First-principles data

[GGA-PBEsol] CaNi2Si2 (I4/mmm): lattice parameter along the a axis = 3.942 angstrom, length of lattice vector c = 9.583 angstrom, mass per unit volume = 4.764 g/cm³, mean distance to the closest neighbouring atom = 2.436 angstrom [experiment: a = 3.987, c = 9.672 Å (diffraction)]
[GGA-PBEsol] MgHgS2 (P-4m2, no. 115), -1% strain applied along the [001] axis: lattice parameter along the a axis = 4.129 angstrom, length of lattice vector c = 5.595 angstrom, mass per unit volume = 5.032 g/cm³, mean distance to the closest neighbouring atom = 2.470 angstrom, distance from sulfur to the closest atom in its first coordination shell = 2.446 angstrom, longest S–X distance (X = first-shell neighbor) = 2.543 angstrom
[GGA-PBEsol] YB6 (Pm-3m, no. 221), 5 GPa: lattice parameter along the a axis = 4.039 angstrom, mass per unit volume = 3.874 g/cm³, mean distance to the closest neighbouring atom = 1.798 angstrom, distance from yttrium to the closest atom in its first coordination shell = 2.967 angstrom, longest Y–X distance (X = first-shell neighbor) = 2.967 angstrom, volume change = -2.653 % [experiment: YB6 (CaB6 type, Pm-3m) at ambient pressure: a = 4.1 Å (polycrystal, Y-rich phase boundary); YB6 (cubic, Pm-3m) at ambient pressure: density 3.72 g/cm³]
[GGA-PBEsol] Ge, 4 GPa: lattice parameter along the a axis = 5.573 angstrom, mass per unit volume = 5.573 g/cm³, mean distance to the closest neighbouring atom = 2.413 angstrom, distance from germanium to the closest atom in its first coordination shell = 2.413 angstrom, longest Ge–X distance (X = first-shell neighbor) = 2.413 angstrom, volume change = -5.094 % [experiment: Ge (diamond cubic, Fd-3m) at ambient pressure: density 5.323 g/cm³ (293 K); Ge (diamond, Fd-3m) at ambient pressure: a = 5.657 Å]